First-principles data

Crystal, Space group, Case, Functional, Remark, Result, measured
Ge2CO6, C222, -, r²SCAN, -, volume 13.0 Å3/atom, -
WO3, Pm-3m, +2% uniaxial strain along [001], rev-vdW-DF2, -, "calculated direct gap Eg,dir 1.598 eV", "unstrained WO3 (P21/c): smallest direct gap = 3.5 eV (direct optical gap, photoelectrochemical)"
WC-type vanadium(IV) carbide, -, +1% (0001) biaxial strain, r²SCAN, -, lowest zone-center optical phonon frequency (negative if imaginary) 443.6 cm-1, -
fcc elemental tin, -, -, SevenNet-0 (machine-learned potential), -, G_Hill 3.89 GPa; VRH-averaged elastic modulus E 11.37 GPa; relative energy E_rel (reference: I4/mmm structure) -11.74 meV atom⁻¹; Poisson's ratio (Voigt–Reuss–Hill average) 0.461; polycrystalline P-wave velocity 2.752 km/s; S-wave velocity of the polycrystalline material 0.743 km/s, "Sn (I41/amd): shear modulus = 18 GPa, Young's modulus = 50 GPa, Poisson's ratio = 0.36, longitudinal speed of sound = 3380 m/s (293 K), transverse speed of sound = 1.67 km/s (polycrystal, 295 K)"
SnSi3Ge4, P-43m, +2% (001) biaxial strain, DFT-LDA, -, strain energy per atom 7.066 meV atom⁻¹; half-trace of the in-plane stress tensor (compression negative) 2.488 GPa, -
MnAu3B2C2, P-6m2, -, DFT-LDA, -, E_f 1.00 eV atom⁻¹, -
Si2GeSb4, P2_1/m, -, GGA-PBE, -, E_f 0.33 eV atom⁻¹, -
TiTa3, R-3m, on the lattice of TiMo3, revTPSS, -, density of states N(E) averaged over approximately EF ± 0.2 eV 1.359 states/eV per atom; average Fermi velocity 4.563 10⁵ m/s, -
Ba2FeGe2O7, P-42_1m, -, PBE+U, -, highest spin moment of any atom 3.720 μ_B, -
hafnium germanate (HfGeO4), I-4m2, -, GGA-PBEsol, doubtful, hole effective mass mh* harmonically averaged over directions 3.937 m_e, -
HfMoZr2Te8 (hafnium molybdenum zirconium telluride), -, 2D form, r²SCAN, doubtful, E_vac − EF 5.08 eV, -
Ni-Cu compound Ni3Cu, P-6m2, -, GGA-PBEsol, -, E_f 0.03 eV atom⁻¹, -
ZrPtSi2 (zirconium platinum silicide), Pmma, using the TiPtSi2 cell parameters, DFT-LDA, -, density of states N(E) averaged over approximately EF ± 0.4 eV 0.431 states/eV per atom, -
yttrium monoaluminate (YAlO3), R3m, -, HSE, -, "calculated direct gap Eg,dir 5.712 eV", -
ZrTi3N4 (zirconium titanium nitride), C2/m, -, GFN1-xTB (tight binding), -, volume 9.4 Å3/atom, -
HfSnO4, P-4m2, on the lattice of HfTiO4, LDA+U, -, "calculated direct gap Eg,dir 2.563 eV", -
Ga2AlPAs2, Imm2, -, DFT-LDA, -, "calculated direct gap Eg,dir 1.307 eV", -
CaMoSe2Cl, I-4m2, -, DFT-LDA, -, volume 25.0 Å3/atom, -
In2GaAlO6 (indium gallium aluminum oxide), R3, +2% strain applied along the [0001] axis, optB88-vdW, -, hole effective mass mh* harmonically averaged over directions 1.608 m_e, -
Zr3Fe3B (zirconium iron boride), Fd-3m, -, GGA-PBE, -, net magnetic moment μ 0.73 μB/atom, -
GeSn3Si2N8, C2, -0.75% biaxial strain in the (001) plane, GGA-PBEsol, -, volume 12.2 Å3/atom, -
Ga2LuAlO6 (gallium lutetium aluminum oxide), R3, "+2% [0001] uniaxial strain, lateral dimensions fixed", SevenNet-l3i5 (machine-learned potential), -, strain energy per atom 3.331 meV atom⁻¹; σ_uniaxial (tensile > 0) 5.066 GPa, -
Al3NPAs, P3m1, -, PET-OMat-S (machine-learned potential), -, lowest zone-center optical phonon frequency (negative if imaginary) 71.62 cm-1, -
MoReS2Se2, R3m, -, DFT-LDA, doubtful: it includes the strain energy of another functional's geometry, E_f -0.62 eV atom⁻¹, -
indium(II) telluride (InTe), P6_3/mmc, -, r2SCAN+rVV10, without LO-TO splitting, highest Γ-point phonon frequency 206 cm-1, -
HfZr5Ti4Si6, Amm2, -, GGA-PBE, -, density of states N(E) averaged over approximately EF ± 0.4 eV 0.597 states/eV per atom, -
chromic iodide (CrI3), -, "2D form, under an in-plane biaxial strain of +0.75%", GGA-PBEsol, -, net magnetic moment μ 0.75 μB/atom, -
V-Pt-Ni compound VPtNi, Pmmm, "+3% equibiaxial strain in (001), other strain components zero", MACE-MPA-0 (machine-learned potential), -, strain energy per atom 37.29 meV atom⁻¹; half-trace of the in-plane stress tensor (compression negative) 13.74 GPa, -
Cd2HfGeO6, R3, under 4 GPa, HSE, -, calculated Eg 3.92 eV, -
Ca-Bi compound CaBi3, Pm-3m, -, WC, doubtful, density of states N(E) averaged over approximately EF ± 0.2 eV 0.456 states/eV per atom; average Fermi velocity 9.690 10⁵ m/s, -
MgZnO2, Pmn21, -, PET-OMat-S (machine-learned potential), -, volume 12.3 Å3/atom, -
yttrium orthotantalate (YTaO4), C2/m, -, GGA-PBE, -, cell parameter a 13.58 Å; unit-cell parameter b 3.995 Å; unit-cell edge length c 7.171 Å; crystallographic density Dx 5.947 g cm⁻³; mean nearest-neighbour distance 1.984 Å; β (conventional cell) 106.6 degrees, YTaO4 (phase not stated): density = 7.5 g/cm³ (Nb-activated phosphor)